First-principles data

rutile titanium dioxide (P4_2/mnm) | GGA-PBE | calculated minimum direct band gap: 1.902 eV [observed: smallest direct gap 3.2 eV (rutile)]
ordered Hf0.8Zr0.2Se2 (C2/m) | r2SCAN+rVV10 | calculated minimum direct band gap: 0.743 eV
ordered Ge0.25Si0.75 (P2/m), (001)-oriented surface, 6.7-Å-thick slab passivated with hydrogen | revPBE | calculated minimum direct band gap: 1.111 eV
Hg2O4Si (Fddd), 2D slab, 2 monolayers | HSE06@PBE | calculated minimum direct band gap: 4.558 eV
ordered Hg0.5Zn0.5Se (P3m1), (11-20)-oriented surface, slab thickness = 8.5 Å | HSE | calculated minimum direct band gap: 1.993 eV
β-NOTa (P2_1/c), (001)-oriented surface, slab thickness = 5.1 Å | DFT-LDA | calculated minimum direct band gap: 1.874 eV [observed: bulk NOTa (P21/c): smallest direct gap 2.67 eV (powder, optical)]
wurtzite aluminum phosphide, (10-10)-oriented surface, slab thickness = 16.7 Å | HSE06@PBE | calculated minimum direct band gap: 2.695 eV [observed: bulk AlP (F-43m): smallest direct gap 3.56 eV (300 K)]
rhombohedral sodium niobate (R3c), (11-20)-oriented surface, slab thickness = 11.0 Å | HSE06@PBE | calculated minimum direct band gap: 4.418 eV [observed: bulk NaNbO3 (Pbcm): smallest direct gap 4.45 eV (295 K, spectroscopic ellipsometry)]
Zn3S2Se (P3m1), (11-20) surface, 7.7 Å film | HSEsol | calculated minimum direct band gap: 3.383 eV
Sn3V2O8 (C2), sheet, 3 layers | LDA+U | calculated minimum direct band gap: 2.194 eV
MoSSe (P6_3mc) | HSE06@PBE | calculated minimum direct band gap: 2.213 eV
hexagonal Na3Sb (P63/mmc), (0001) surface, 19.1 Å film | HSE06@PBE | calculated minimum direct band gap: 1.067 eV [observed: Na3Sb (hexagonal, Na3As type, P63/mmc): band gap 1.1 eV (n-type)]
wurtzite MgS (P63mc) | HSE06@PBE | calculated minimum direct band gap: 4.491 eV
Al2B3GaN3P3 (P31m), (10-10)-oriented surface, slab thickness = 9.6 Å | PBE0@PBE | calculated minimum direct band gap: 3.047 eV
ordered In0.5Al0.5N (P3m1) | HSE | calculated minimum direct band gap: 1.978 eV [observed: In0.5Al0.5N (alloy, wurtzite, P63mc): optical gap 2.56 eV (film, sputtered on sapphire, degenerate n-type 10^20-10^21 cm-3, Burstein-Moss shifted)]
Cd2S2SeZn (P3m1), (11-20)-oriented surface, slab thickness = 4.1 Å | HSE06@PBE | calculated minimum direct band gap: 3.081 eV
ordered Cd0.5Zn0.5S (R3m), (11-20)-oriented surface, slab thickness = 7.9 Å | GLLB-SC | calculated minimum direct band gap: 3.585 eV
ordered Sn0.5Ge0.5Se2 (P2/m), 2D slab, 2 monolayers | PBE+D3(BJ) (remark: doubtful: the gap is so narrow that the bands may be crossed or inverted) | calculated minimum direct band gap: 0.357 eV
Bi2GeTe4 (R-3m), 2D slab, 2 monolayers | LDA (VWN) | calculated minimum direct band gap: 0.621 eV [observed: bulk Bi2GeTe4 (R-3m): band gap 0.2 eV]
lanthanum yttrium oxide (P3m1), (11-20)-oriented surface, slab thickness = 9.5 Å | HSE06@PBE | calculated minimum direct band gap: 4.420 eV
AsBInP (Pmn2_1), (100)-oriented surface, slab thickness = 7.4 Å | HSE06@PBE | calculated minimum direct band gap: 1.899 eV
ordered Cd0.5Hg0.5S0.5Te0.5 (R3m), (11-20)-oriented surface, slab thickness = 6.7 Å | HSE06+D3(BJ)-ATM | calculated minimum direct band gap: 1.722 eV
CdPbSSe (R3m) | GGA-PBE | calculated minimum direct band gap: 0.926 eV
Sc2Ge2S5 (P-3m1) | HSE | calculated minimum direct band gap: 1.367 eV
ordered Ge0.5Si0.5O2 (P-42_1m) | HSE06@PBE | calculated minimum direct band gap: 4.958 eV
ordered Sn0.5Ge0.5 (R-3m), (0001)-oriented surface, 7.2-Å-thick slab passivated with hydrogen | GGA-PBE (remark: doubtful: the gap is so narrow that the bands may be crossed or inverted) | calculated minimum direct band gap: 0.061 eV
ordered Mg0.5Zn0.5O (P4/mmm), (110)-oriented surface, slab thickness = 6.4 Å | HSE03 | calculated minimum direct band gap: 3.952 eV [observed: Mg0.5Zn0.5O (alloy, P63mc): band gap 4.5 eV (film)]
ordered In0.5Ga0.5As0.5Sb0.5 (R3m), (11-20)-oriented surface, slab thickness = 8.8 Å | GGA-PBE | calculated minimum direct band gap: 0.774 eV
ordered MgS0.5Se0.5 (R-3m), (11-20)-oriented surface, slab thickness = 9.4 Å | r²SCAN | calculated minimum direct band gap: 1.662 eV
monoclinic ZrO2 (P21/c) | GGA-PBE | calculated minimum direct band gap: 3.766 eV [observed: smallest direct gap 5.3 eV (monoclinic, electron energy loss spectroscopy)]
wurtzite ZnO (P63mc), (10-10) surface, 11.4 Å film | GGA-PBE | calculated minimum direct band gap: 0.932 eV [observed: bulk ZnO (P63mc): band gap 3.2 eV (300 K)]
ordered MgBr0.5Cl1.5 (C2/m), 2D slab, 1L | HSE | calculated minimum direct band gap: 6.916 eV